DFT results

Formula	Symmetry	Case	measured	Theory	Remark	Result
KHgSb	P63/mmc	-4.5% strain applied along the [1-100] axis	-	DFT-PBEsol	-	energy relative to the unstrained cell 11.61 meV/atom; uniaxial stress, positive in tension -2.586 GPa
Ti2Nb3N5	R-3m	-	-	DFT-PBE	-	lowest optical phonon at the zone centre (negative if imaginary) 112.6 cm⁻¹
NiCu4	C2/m	under biaxial strain of +1.5% in the (001) plane	-	DFT-PBE	-	density of states within about 0.2 eV of the Fermi level 0.477 states/eV per atom; energy relative to the unstrained cell 2.656 meV/atom; mean in-plane stress, positive in tension 2.392 GPa
Nb2VN3	C2/m	-	-	LAK	-	density of states within about 0.4 eV of the Fermi level 0.240 states/eV per atom
L12 Pt3Mn	Pm-3m	-	volume 14.80 Å³/atom (diffraction)	DFT (LDA)	-	volume 14.2 Å³ per atom
ordered ZnS0.5Se0.5	P4/mmm	-	-	PET-OMAD-S (machine-learned potential)	-	volume 17.1 Å³ per atom
TiSi	Cmmm	+4.5% biaxial strain in the (001) plane, other dimensions held	-	DFT-r2SCAN	without LO-TO splitting	highest zone-center phonon frequency 320 cm⁻¹
HfWZr2S8	C2/m	-	-	rSCAN	-	density of states within about 0.4 eV of the Fermi level 0.373 states/eV per atom
Ag2CoCrO4	C2/m	-	-	PBE+U	-	formation energy -1.22 eV per atom
Ga6TeS2Se3	-	sheet	-	WC	-	calculated band gap 2.20 eV
ordered In0.5Al0.5P0.25Sb0.25As0.5	C2	-	-	PBEsol+D3(BJ)	-	calculated smallest direct gap 0.481 eV
β-silicon nitride	-	at 5 GPa	-	DFT-r2SCAN	-	hole mass (harmonic mean over directions) 0.996 m_e
VSiC2	P3m1	-	-	DFT-PBE	without LO-TO splitting	highest zone-center phonon frequency 774 cm⁻¹
PtTiN2	R-3m	-	-	PET-OMat-S (machine-learned potential)	without LO-TO splitting	highest zone-center phonon frequency 436 cm⁻¹
ZrTi5N6	C2/m	under biaxial strain of -2% in the (001) plane	-	DFT-PBEsol	-	density of states within about 0.4 eV of the Fermi level 0.407 states/eV per atom
ScCoSi	Pnma	-	-	DFT-PBEsol	doubtful: the average over energy may be far from the value at the Fermi level itself, and can even change the other way	density of states within about 0.4 eV of the Fermi level 0.562 states/eV per atom
FePt2Cu	Pmmm	+2% uniaxial strain along [010]	-	DFT-PBEsol	-	volume 13.6 Å³ per atom
SrAl2TiO6	I-42m	-	-	MACE-MPA-0+D3(BJ) (machine-learned potential)	-	lowest optical phonon at the zone centre (negative if imaginary) -305.9 cm⁻¹
Ta	Im-3m	-	volume 18.01 Å³/atom (diffraction)	PW91	-	volume 18.3 Å³ per atom
ordered LiTa0.5Nb0.5S3	P4/m	-	-	SevenNet-l3i5 (machine-learned potential)	-	shear modulus (Hill average) 26.56 GPa; Young's modulus (Hill average) 71.01 GPa; elastic constant C11 99.83 GPa; elastic constant C12 67.52 GPa; elastic constant C13 33.80 GPa; elastic constant C33 191.7 GPa
ordered MoS1.5Se0.5	-	two-dimensional crystal	-	GFN1-xTB (tight binding)	-	mean in-plane Young's modulus of the sheet 77.84 N/m
Ti3SSe5	P3m1	-	-	PBE+D3(BJ)	-	density of states within about 0.2 eV of the Fermi level 0.305 states/eV per atom
antiperovskite Cr3GaN	-	-	-	DFT-PBEsol	-	formation energy -0.35 eV per atom
Nb3CN2	C2/m	+1.2% strain applied along the [001] axis	-	PET-MAD-S 1.6 (machine-learned potential)	-	volume 11.1 Å³ per atom
Ba2HgB2O6	R-3m	-	-	DFT-r2SCAN	-	lattice constant a 5.479 Å; lattice constant c 17.90 Å; density 6.344 g/cm³; mean distance to the nearest neighbour 1.732 Å
zinc-blende aluminium phosphide	F-43m	-	-	DFT-PBEsol	-	volume 20.4 Å³ per atom
rhombohedral antimony	R-3m	uniaxial strain ∥ [1-100]: -2.25%, transverse dimensions constant	unstrained Sb (amorphous): band gap 0.1 eV	WC	-	calculated band gap 0.00 eV
Fe5CoNi2B8	Pm	-	-	rSCAN	-	density of states within about 0.4 eV of the Fermi level 0.467 states/eV per atom; spin polarisation near the Fermi level -16.59 %; largest spin moment on one atom 2.282 μB
ordered Sn0.625Ge0.375O	Imm2	under biaxial strain of +1.5% in the (001) plane	-	rVV10	-	mean electron effective mass 0.31 electron masses
MnZn	Pm-3m	-	-	DFT-PBE	not the ground state	net magnetic moment 1.47 μB per atom
RhCo	R-3m	at 3 GPa	-	DFT (LDA)	doubtful	volume 11.6 Å³ per atom
ordered Ge0.75Si0.25	P-4m2	+0.75% strain applied along the [100] axis	-	GFN1-xTB (tight binding)	-	energy relative to the unstrained cell 0.402 meV/atom; uniaxial stress, positive in tension 0.724 GPa